DFT results

Ca$_{3}$Zr$_{2}$TiN$_{6}$ (C2/m, no. 12) by MACE-MPA-0 (machine-learned potential) => formation energy -1.5 eV per atom
Al$_{2}$TaNbO$_{8}$ (Immm, no. 71) by DFT (r2SCAN) => formation energy -3.1 eV per atom
WAlO$_{4}$ (P2$_{1}$/c, no. 14) by hybrid DFT (HSE06) => formation energy -2.3 eV per atom
CdCu$_{4}$ (I4/m, no. 87) by DFT (r2SCAN) => formation energy 0.1 eV per atom
HfTiMoCu (P4mm, no. 99) by DFT (PBEsol) => formation energy -0.1 eV per atom
TiCoAl$_{5}$ (P4/mmm, no. 123) by DFT (PBEsol) => elastic stiffness c33 239.4 GPa, elastic stiffness c44 74.95 GPa, polycrystalline Poisson's ratio ν (Hill average) 0.229, polycrystalline longitudinal elastic wave velocity v$_{l}$ 7.701 km s⁻¹, transverse sound velocity v$_{t}$ of the polycrystalline aggregate 4.566 km s⁻¹, Debye temperature (elastic) 610.6 K
HI (Cmc2$_{1}$, no. 36), under 1 GPa by DD-r²SCANH => calculated E$_{g}$ 5.1 eV
InAl$_{2}$NAs$_{2}$ (Cm, no. 8), under 12 GPa by DFT (r2SCAN) => cell parameter a 12.31 Å, cell length b 3.610 Å, lattice parameter c 5.088 Å, density ρ 5.298 g/cm^3, average nearest-neighbor distance 2.087 Å, shortest N nearest-neighbour distance 1.846 Å
InGa2AlAs4 (I-4) by SOGGA => calculated E$_{g}$ 0.6 eV
AgIn$_{3}$Sb$_{2}$Te$_{2}$ (P$\bar{4}$m2, no. 115) by DFT (r2SCAN) => average volume per atom 35 Å³/atom
Sc$_{3}$Ru$_{2}$Al (P4/mmm, no. 123) by PET-OMAD-S (machine-learned potential) => lowest optical phonon frequency at Γ (imaginary shown as negative) 105.6 cm-1
Ca$_{3}$P$_{2}$O$_{8}$ (C2/m, no. 12) by DFT (PBEsol) (remark: doubtful: it relaxed to a cell whose proportions differ from the given one's by over 8%) => formation energy -3.0 eV per atom; vs lab value: Ca3P2O8 (trigonal, R3c): formation enthalpy -4125 kJ/mol, or -3.289 eV/atom
LiScSTe (P3m1) by MACE-MPA-0 (machine-learned potential) => lowest optical phonon frequency at Γ (imaginary shown as negative) 97.77 cm-1
LaRh$_{2}$B$_{2}$N (I4/mmm, no. 139) by DFT (PBEsol) => incompressibility 217 GPa
ordered Mg$_{0.25}$Cd$_{0.75}$Te (P$\bar{4}$3m, no. 215) by DFT (r2SCAN) => Tr(κ$_{L}$)/3 at 300 K 5.145 W/(m·K), mean phonon thermal conductivity κ$_{ph}$ at 300 K, excluding phonon-isotope scattering 5.224 W/(m·K)
BeSe (P4/nmm, no. 129), -0.5% uniaxial deformation along [100] by rVV10 => lowest optical phonon frequency at Γ (imaginary shown as negative) 125.1 cm-1
1T-TiSe2 (P-3m1), +4.5% shear strain between [1-100] and [0001] by rVV10 => average DOS within approximately ±0.2 eV of the Fermi level 0.339 states/eV per atom, average Fermi velocity 3.324 10⁵ m/s, ΔE vs. the undeformed cell 1.733 meV per atom, shear stress τ 0.521 GPa
Sn2GePb5 (Cmm2), +3% biaxial strain in the (001) plane by DFT (r2SCAN) => cell parameter a 9.697 Å, cell length b 9.790 Å, lattice parameter c 6.488 Å, density ρ 7.257 g/cm^3, average nearest-neighbor distance 2.842 Å, shortest Ge nearest-neighbour distance 2.748 Å
SnO (P213) by rev-vdW-DF2 => calculated E$_{g}$ 2.1 eV; vs lab value: SnO (P4/nmm): band gap 0.7 eV
cubic double perovskite Ba$_{2}$MgWO$_{6}$ by DFT (PBEsol) => calculated E$_{g}$ 2.9 eV
SiSSe (I212121) by DFT (r2SCAN) => Debye temperature (elastic) 283.4 K
Hg$_{3}$S$_{2}$Se (Pmn2$_{1}$, no. 31) by TASK => calculated E$_{g}$^dir 0.163 eV
PbSn$_{4}$S$_{5}$ (R$\bar{3}$m, no. 166) by MACE-MPA-0 (machine-learned potential) => incompressibility 55 GPa
AlBiO3 (C2/m), +2% biaxial strain in the (001) plane, other dimensions held by hybrid DFT (HSE06) => lowest optical phonon frequency at Γ (imaginary shown as negative) 69.07 cm-1
HfSn$_{2}$S$_{2}$Se$_{4}$ (P3m1, no. 156) by SCAN+rVV10 => orientationally averaged effective hole mass (harmonic average) 0.602 m₀
Ba4Cd4SiGe3 (I4mm) by DFT (PBEsol) => elastic stiffness c44 18.77 GPa, polycrystalline Poisson's ratio ν (Hill average) 0.241, polycrystalline longitudinal elastic wave velocity v$_{l}$ 3.320 km s⁻¹, transverse sound velocity v$_{t}$ of the polycrystalline aggregate 1.939 km s⁻¹, Debye temperature (elastic) 211.7 K
RbZn$_{5}$ (P6/mmm, no. 191) by PET-MAD-S 1.6 (machine-learned potential) => incompressibility 41 GPa
AgCuZnGeTe$_{4}$ (I$\bar{4}$, no. 82) by hybrid DFT (HSE06) (remark: doubtful) => calculated E$_{g}$ 0.3 eV
MgBeCu$_{2}$F$_{8}$ (P$\bar{1}$, no. 2) by WC (remark: doubtful: it includes the strain energy of another functional's geometry) => formation energy -2.3 eV per atom
TaRuCo (P6$_{3}$/mmc, no. 194) by hybrid DFT (HSE06) (remark: without LO-TO splitting) => highest Γ-point phonon frequency 285 cm-1
ZrPtSi (F$\bar{4}$3m, no. 216) by HSEsol => calculated E$_{g}$^dir 2.481 eV
La$_{6}$IrO$_{12}$ (R$\bar{3}$, no. 148), +2.4% uniaxial deformation along [0001], cell otherwise fixed by r²SCAN+D3(BJ)-ATM => largest on-site spin moment 1.405 μB, ΔE vs. the undeformed cell 5.637 meV per atom, uniaxial stress (tension positive) 4.515 GPa